formula & space group & theory & computed bandgap energy [eV] & measured \\
\hline
monoclinic AsSc$_{3}$Te$_{2}$ & C2/c, monoclinic & r²SCAN & 0.0 & - \\
δ-GaSe & P63mc & HSE06 & 1.9 & GaSe (P63mc): band gap 2.3 eV (film, 3 layers, 77 K, scanning tunnelling spectroscopy) \\
tetragonal silver cadmium aluminum sulfide (AgCd$_{2}$AlS$_{4}$) & I$\bar{4}$2m, tetragonal & HSE06 & 2.5 & - \\
Mg2HgSe3 & Cc & HSEsol & 2.1 & - \\
monoclinic CuInSTe & Cc, monoclinic & HSE06 & 1.1 & - \\
orthorhombic lead gallium oxide (PbGa$_{2}$O$_{4}$) & Ama2, orthorhombic & HSE06 & 4.7 & - \\
orthorhombic Nb$_{8}$Fe intermetallic & Fmmm, orthorhombic & r²SCAN+rVV10 & 0.0 & - \\
cubic iron titanium telluride (FeTiTe) & F$\bar{4}$3m, cubic & PBEsol & 1.0 & - \\